First-principles data

crystal; symmetry; case; method; remark; result; experimental value
tetragonal K₂RbFrOCl₂; I4mm, no. 107; -; DFT (r2SCAN); -; static dielectric constant 9; -
SnPt2S2Se4; C2; -; PET-OMat-S+D3(BJ) (machine-learned potential); doubtful: it relaxed to a cell whose proportions differ from the given one's by over 8%; mean atomic volume 22 Å³/atom; -
NaCuC2; P4/mmm; -1% biaxial strain in the (110) plane; hybrid DFT (HSE06); -; computed energy band gap 2.0 eV; -
trigonal Ir₉NbTi₂; P3̄m1, no. 164; -; DFT (PBEsol); -; E_form -0.7 eV/atom; -
cubic Au₂HfMg; Fm3̄m, no. 225; -; DFT (r2SCAN); without LO-TO splitting; highest-frequency Γ mode without LO–TO splitting 238 cm^-1; -
Ga5PAs3Sb; R3m; -; DFT (PBEsol); doubtful: two programs disagree under PBEsol; κL along the c axis at 300 K 12.83 W m⁻¹ K⁻¹; -
tetragonal Ga₂TiIn; P4/mmm, no. 123; -; AM05; -; "density of electronic states g(E) within roughly 0.2 eV on either side of the Fermi level 0.633 states/eV per atom; mean Fermi speed 5.060 10⁵ m/s"; -
cubic PtTi₃N; Pm3̄m, no. 221; cell parameters taken from Cr₃PtN; DFT (r2SCAN); -; minimum optical phonon frequency ω_min at the Γ point (imaginary modes negative) 193.6 cm^-1; -
zircon-type ZrSiO₄; -; -1% biaxial strain parallel to (110); r²SCAN-L; -; "strain energy Es 2.497 meV atom⁻¹; mean in-plane stress (negative in compression) -3.276 GPa"; -
tetragonal TiZrSr₂N₄; P4mm, no. 99; -; r²SCAN+SOC; -; hole conductivity effective mass (directional harmonic mean) 0.575 mₑ; -
rhombohedral TiSn₂S₃Se₃; R3, no. 146; -; DFT (r2SCAN); doubtful: it includes the strain energy of another functional's geometry; E_form -0.7 eV/atom; -
trigonal BiHgLiF₆; P3, no. 143; -; hybrid DFT (HSE06); doubtful: it includes the strain energy of another functional's geometry; E_form -2.2 eV/atom; -
rhombohedral HgBe₄S₅; R3m, no. 160; -; DFT (r2SCAN); -; mean atomic volume 16 Å³/atom; -
tetragonal ordered Li₀.₅K₁.₅S; P4̄m2, no. 115; -; DFT (r2SCAN); -; computed direct band gap 2.960 eV; -
tetragonal Zn₄Ag₃Cu; P4/mmm, no. 123; -; DFT (PBEsol); -; minimum optical phonon frequency ω_min at the Γ point (imaginary modes negative) 65.21 cm^-1; -
PtAl; Pmmn; -; DFT (r2SCAN); -; computed energy band gap 0.0 eV; PtAl (cubic chiral B20 (FeSi type), P213): band gap 0 eV (metallic, no gap)